First-principles data

ordered HgS0.75Te0.25 in No. 160
functional: Stillinger-Weber (force field)
remark: without LO-TO splitting
highest-frequency Γ mode without LO–TO splitting: 342 1/cm

Cu2Co2PtNi in No. 123, -0.5% biaxial strain parallel to (001)
functional: r2SCAN meta-GGA
remark: without LO-TO splitting
highest-frequency Γ mode without LO–TO splitting: 274 1/cm

Na2ZnSiS4 in No. 82, at the lattice parameters of Na2ZnSiSe4
functional: DFT (PBEsol)
remark: without LO-TO splitting
highest-frequency Γ mode without LO–TO splitting: 463 1/cm

V9Ti2Re in No. 65
functional: r2SCAN meta-GGA
remark: without LO-TO splitting
highest-frequency Γ mode without LO–TO splitting: 278 1/cm

K2HgSiS4 in No. 121
functional: DFT (PBEsol)
remark: without LO-TO splitting
highest-frequency Γ mode without LO–TO splitting: 517 1/cm

Ga4BSb5 in No. 160, at the lattice parameters of Al4BSb5
functional: SevenNet-0 (machine-learned potential)
remark: without LO-TO splitting
highest-frequency Γ mode without LO–TO splitting: 450 1/cm

RhGe2 in No. 225, at the lattice parameters of RhSn2
functional: DFT (PBEsol)
remark: without LO-TO splitting
highest-frequency Γ mode without LO–TO splitting: 82 1/cm

HgSnSTe in No. 12, at the lattice parameters of PbSnSTe
functional: DFT (PBEsol)
remark: without LO-TO splitting
highest-frequency Γ mode without LO–TO splitting: 147 1/cm

LiRuPdIn in No. 216
functional: DFT (PBEsol)
remark: without LO-TO splitting
highest-frequency Γ mode without LO–TO splitting: 379 1/cm

CsCl-type KH in Pm-3m, -1.2% biaxial strain in the (001) plane
functional: r2SCAN meta-GGA
remark: without LO-TO splitting
highest-frequency Γ mode without LO–TO splitting: 458 1/cm

In3AlNAs3 in No. 25, under 2 GPa pressure
functional: DFT (PBEsol)
remark: without LO-TO splitting
highest-frequency Γ mode without LO–TO splitting: 424 1/cm

Cd3Mn3S2Se4 in P-3m1
functional: r2SCAN meta-GGA
remark: not the ground state; without LO-TO splitting
highest-frequency Γ mode without LO–TO splitting: 264 1/cm

Nb2AuC in No. 194
functional: PET-OMAD-S (machine-learned potential)
remark: without LO-TO splitting
highest-frequency Γ mode without LO–TO splitting: 654 1/cm

KZn2BO3Cl2 in R32
functional: N12
remark: without LO-TO splitting
highest-frequency Γ mode without LO–TO splitting: 1293 1/cm

NiPdAg2O4 in P2/m, +2% biaxial strain in the (001) plane, other dimensions held
functional: DFT (PBEsol)
remark: without LO-TO splitting
highest-frequency Γ mode without LO–TO splitting: 601 1/cm

Ca3SiO in Imma, -2% biaxial strain in the (001) plane
functional: PET-MAD-S 1.6 (machine-learned potential)
remark: without LO-TO splitting
highest-frequency Γ mode without LO–TO splitting: 429 1/cm

KNa2LaI6 in No. 146, +1.5% biaxial strain parallel to (0001)
functional: DFT (PBEsol)
remark: without LO-TO splitting
highest-frequency Γ mode without LO–TO splitting: 147 1/cm

NiB2 in No. 59
functional: PET-OMat-S (machine-learned potential)
remark: without LO-TO splitting
highest-frequency Γ mode without LO–TO splitting: 795 1/cm

ordered Si0.5Ge0.5 in No. 186
functional: r2SCAN meta-GGA
remark: without LO-TO splitting
highest-frequency Γ mode without LO–TO splitting: 415 1/cm
experiment: Si0.5Ge0.5 (diamond-type random alloy, Fd-3m): highest zone-centre phonon = 490 cm⁻¹ (film, 300 K, Raman scattering)

CoCuPt8 in Cmmm
functional: DFT (PBEsol)
remark: without LO-TO splitting
highest-frequency Γ mode without LO–TO splitting: 234 1/cm

Li2TaBiO6 in R3, +1.5% biaxial strain in the (0001) plane, other dimensions held
functional: r2SCAN meta-GGA
remark: without LO-TO splitting
highest-frequency Γ mode without LO–TO splitting: 776 1/cm

YPt2Cu in No. 123
functional: N12
remark: without LO-TO splitting
highest-frequency Γ mode without LO–TO splitting: 204 1/cm

ordered AuMg0.5Zn0.5As in No. 115
functional: DFT (PBEsol)
remark: without LO-TO splitting
highest-frequency Γ mode without LO–TO splitting: 228 1/cm

SrPd2GeP in No. 107
functional: DFT (PBEsol)
remark: without LO-TO splitting
highest-frequency Γ mode without LO–TO splitting: 275 1/cm

Al2BP2As in No. 119, [100] axis strained uniaxially by +2%
functional: DFT (PBEsol)
remark: without LO-TO splitting
highest-frequency Γ mode without LO–TO splitting: 622 1/cm

AuBi in No. 63
functional: DFT (PBEsol)
remark: without LO-TO splitting
highest-frequency Γ mode without LO–TO splitting: 153 1/cm

Cs4TlI4Cl in No. 79, [100] axis strained uniaxially by +0.8%
functional: PET-OMAD-S (machine-learned potential)
remark: without LO-TO splitting
highest-frequency Γ mode without LO–TO splitting: 112 1/cm

Hf6NiGe2 in No. 189
functional: r2SCAN meta-GGA
remark: without LO-TO splitting
highest-frequency Γ mode without LO–TO splitting: 226 1/cm

HfNi4Cu in No. 216
functional: MACE-MPA-0 (machine-learned potential)
remark: without LO-TO splitting
highest-frequency Γ mode without LO–TO splitting: 354 1/cm

BaSrTe2 in R-3m
functional: SG4
remark: without LO-TO splitting
highest-frequency Γ mode without LO–TO splitting: 134 1/cm

Sc2CuAg in P4/mmm
functional: DFT (PBEsol)
remark: without LO-TO splitting
highest-frequency Γ mode without LO–TO splitting: 232 1/cm

HfSnO4 in No. 141
functional: PET-MAD-S 1.6 (machine-learned potential)
remark: without LO-TO splitting
highest-frequency Γ mode without LO–TO splitting: 871 1/cm